crystal & symmetry & system & theory & remark & atomic volume [Å³ per atom] & experimental value \\
\hline
SrMg2Sn2 & I4/mmm & - & HSE06 hybrid DFT & - & 28.2 & - \\
As2 In2 K2 O1 & C2/m & - & DFT (PBEsol) & - & 25.4 & - \\
Al2 As1 In1 P2 & I-4m2 & -2.4% uniaxial strain along [110] & DFT (PBEsol) & - & 22.6 & - \\
chalcopyrite BeSiN2 & - & - & r2SCAN meta-GGA & - & 8.3 & BeSiN2 (Pna21): volume = 8.36 Å³/atom (diffraction) \\
Cl6 Cs1 Fr2 I3 & C2/m & - & DFT (PBEsol) & - & 35.1 & - \\
P1 Sb3 Si4 Ta2 V2 & I4mm & - & HISS & - & 16.1 & - \\
Bi1 Li2 Te4 Y1 & P2/m & - & AM05 & - & 28.5 & - \\
Ba1 F1 Na1 S1 & P4/nmm & - & PBEsol+D3(BJ) & - & 21.3 & - \\
SnPb3STe2Se & Pm & - & PET-OMat-S (machine-learned potential) & - & 32.0 & - \\
Al4 Au4 Ti3 Zr1 & C2/m & - & EAM (force field) & doubtful: it relaxed to a cell whose proportions differ from the given one's by over 8% & 18.4 & - \\
Ga1 Ru1 Y1 & P-62m & - & r2SCAN+SOC & - & 18.5 & - \\
Rb1 Te2 Y1 & R-3m & - & DFT (PBEsol) & - & 35.9 & - \\
Ba2Ag2S2Se & C2/m & +3% biaxial strain in the (001) plane & DFT (PBEsol) & - & 28.3 & - \\
S1 Sb2 Te2 & C2/m & - & vdW-DF2 & - & 34.3 & - \\
Cs3RbAu2P2 & Pm & - & PBEsol+U & - & 32.7 & - \\
Al4Ga2SbAs5 & R3 & - & DFT (PBEsol) & - & 23.7 & - \\